BAl4PSb4 (R3m) was studied in r2SCAN, where its ρ equals 4.173 g/cc, its nearest-neighbor distance averaged over all atoms equals 2.469 Å, its unit-cell edge length a equals 4.137 Å, its c-axis length equals 51.29 Å and its mean distance d_avg of the 4 nearest atoms from the B site equals 2.440 Å.

Ta2W3Ge (R-3m) was studied in r2SCAN, where its ρ equals 16.30 g/cc, its nearest-neighbor distance averaged over all atoms equals 2.753 Å, its unit-cell edge length a equals 5.211 Å, its c-axis length equals 12.81 Å and its mean distance d_avg of the 6 nearest atoms from the W site equals 2.608 Å.

Experiment gives unstrained ZnO2 (Pa-3) a density of 5.5 g/cm³ (298 K). Within HSE06, cubic ZnO2 (+2% (001) biaxial strain) is found to have a ρ of 5.426 g/cc, a nearest-neighbor distance averaged over all atoms of 1.662 Å, a minimum first-shell distance around O of 1.455 Å, a longest O bond length in the first coordination shell of 1.455 Å and a perpendicular strain ε⊥ along the (001) normal of -1.740 %.

Lu2ZnTiO6 (R-3) was studied in r2SCAN, where its ρ equals 8.016 g/cc, its nearest-neighbor distance averaged over all atoms equals 2.010 Å, its unit-cell edge length a equals 5.462 Å, its c-axis length equals 13.45 Å and its mean distance d_avg of the 3 nearest atoms from the Lu site equals 2.158 Å.

Within r2SCAN, NaScGeO4 (I-4) is found to have a ρ of 3.013 g/cc, a nearest-neighbor distance averaged over all atoms of 1.876 Å, a unit-cell edge length a of 5.040 Å, a c-axis length of 8.876 Å and a mean distance d_avg of the 4 nearest atoms from the Sc site of 1.968 Å.

CsZnSb (P-6m2) was studied in r2SCAN, where its ρ equals 4.848 g/cc, its nearest-neighbor distance averaged over all atoms equals 3.097 Å, its unit-cell edge length a equals 4.565 Å, its c-axis length equals 6.075 Å and its mean distance d_avg of the 3 nearest atoms from the Sb site equals 2.635 Å.

Within r2SCAN, HfNiRhIn (F-43m) is found to have a ρ of 11.77 g/cc, a nearest-neighbor distance averaged over all atoms of 2.752 Å, a unit-cell edge length a of 6.356 Å and a mean distance d_avg of the 8 nearest atoms from the Ni site of 2.752 Å.

Within r2SCAN, Na2LiVS2Se2 (P2) is found to have a ρ of 1.872 g/cc, a nearest-neighbor distance averaged over all atoms of 2.379 Å, a unit-cell edge length a of 6.067 Å, a b of 6.917 Å, a c-axis length of 6.913 Å and a ∠(a, c) of the conventional cell of 94.77 °.

RuRh4Ti5 (P4/mmm) was studied in r2SCAN, where its ρ equals 8.512 g/cc, its nearest-neighbor distance averaged over all atoms equals 2.667 Å, its unit-cell edge length a equals 3.130 Å, its c-axis length equals 14.98 Å and its mean first-shell distance at the Ti site equals 2.768 Å.

KRbMgZn2Se4 (Cm) was studied in r2SCAN, where its ρ equals 4.236 g/cc, its nearest-neighbor distance averaged over all atoms equals 2.686 Å, its unit-cell edge length a equals 15.73 Å, its b equals 3.999 Å, its c-axis length equals 7.816 Å and its ∠(a, c) of the conventional cell equals 108.3 °.

Within r2SCAN, Nb3CN2 (Amm2) is found to have a ρ of 7.525 g/cc, a nearest-neighbor distance averaged over all atoms of 2.094 Å, a unit-cell edge length a of 2.925 Å, a b of 9.212 Å, a c-axis length of 5.221 Å and a mean first-shell distance at the Nb site of 2.162 Å.

SrSn5Te6 (C2/m) was studied in PBEsol, where its ρ equals 6.228 g/cc, its nearest-neighbor distance averaged over all atoms equals 3.145 Å, its unit-cell edge length a equals 7.793 Å, its b equals 13.49 Å, its c-axis length equals 7.784 Å and its ∠(a, c) of the conventional cell equals 109.5 °.

Within r2SCAN, PtCd2 (Fm-3m) is found to have a ρ of 10.74 g/cc, a nearest-neighbor distance averaged over all atoms of 2.763 Å, a unit-cell edge length a of 6.380 Å and a mean distance d_avg of the 4 nearest atoms from the Cd site of 2.763 Å.

Within r2SCAN, WPtCuZn (F-43m) is found to have a ρ of 14.81 g/cc, a nearest-neighbor distance averaged over all atoms of 2.644 Å, a unit-cell edge length a of 6.107 Å and a mean distance d_avg of the 8 nearest atoms from the W site of 2.644 Å.

As measured, NaIO3 (Pnma) has a density of 4.27 g/cm³ (288 to 298 K). NaIO3 (Pmn21) was studied in PBEsol, where its ρ equals 3.845 g/cc, its nearest-neighbor distance averaged over all atoms equals 1.945 Å, its unit-cell edge length a equals 5.652 Å, its b equals 4.255 Å, its c-axis length equals 7.108 Å and its mean distance d_avg of the 12 nearest atoms from the Na site equals 3.043 Å.

Within r2SCAN, InB4As2P3 (R3m) is found to have a ρ of 4.453 g/cc, a nearest-neighbor distance averaged over all atoms of 2.040 Å, a unit-cell edge length a of 3.252 Å, a c-axis length of 48.97 Å and a mean distance d_avg of the 4 nearest atoms from the B site of 2.003 Å.

Within r2SCAN, YPt4CuGa2 (P4/mmm) is found to have a ρ of 14.13 g/cc, a nearest-neighbor distance averaged over all atoms of 2.718 Å, a unit-cell edge length a of 4.121 Å, a c-axis length of 7.420 Å and a mean distance d_avg of the 13 nearest atoms from the Pt site of 2.863 Å.

Within r2SCAN, GeCdZn5Se7 (R3m) is found to have a ρ of 5.135 g/cc, a nearest-neighbor distance averaged over all atoms of 2.500 Å, a unit-cell edge length a of 4.050 Å, a c-axis length of 72.72 Å and a mean distance d_avg of the 4 nearest atoms from the Ge site of 2.728 Å.

InGaSe2 (Pmn21) was studied in PBEsol, where its ρ equals 6.015 g/cc, its nearest-neighbor distance averaged over all atoms equals 2.556 Å, its unit-cell edge length a equals 3.978 Å, its b equals 10.60 Å, its c-axis length equals 4.485 Å and its mean distance d_avg of the 3 nearest atoms from the Se site equals 2.593 Å.

In experiments on Cs2HfCl6 (Fm-3m), the density is 3.9 g/cm³ (single crystal) and a = 10.299 Å (12 K, powder X-ray diffraction). Cs2HfCl6 (Fm-3m) was studied in r2SCAN, where its ρ equals 3.816 g/cc, its nearest-neighbor distance averaged over all atoms equals 2.728 Å, its unit-cell edge length a equals 10.46 Å and its mean distance d_avg of the 6 nearest atoms from the Hf site equals 2.450 Å.

SrInGa (P3m1) was studied in PBEsol, where its ρ equals 5.503 g/cc, its nearest-neighbor distance averaged over all atoms equals 2.926 Å, its unit-cell edge length a equals 4.649 Å, its c-axis length equals 4.389 Å and its mean distance d_avg of the 12 nearest atoms from the Sr site equals 3.467 Å.

Within HSE06, BaCaBi2O4I2 (Amm2) is found to have a ρ of 6.405 g/cc, a nearest-neighbor distance averaged over all atoms of 2.536 Å, a unit-cell edge length a of 5.746 Å, a b of 5.875 Å, a c-axis length of 14.03 Å and an average bond length from Ca to its 4 closest atoms of 2.362 Å.

La2InCuSi2 (P-6m2) was studied in r2SCAN, where its ρ equals 5.988 g/cc, its nearest-neighbor distance averaged over all atoms equals 2.732 Å, its unit-cell edge length a equals 4.321 Å, its c-axis length equals 8.786 Å and its mean distance d_avg of the 3 nearest atoms from the In site equals 2.495 Å.

InGa3AsBi3 (Amm2) was studied in r2SCAN, where its ρ equals 6.849 g/cc, its nearest-neighbor distance averaged over all atoms equals 2.631 Å, its unit-cell edge length a equals 4.450 Å, its b equals 8.885 Å, its c-axis length equals 12.58 Å and its mean distance d_avg of the 4 nearest atoms from the Ga site equals 2.700 Å.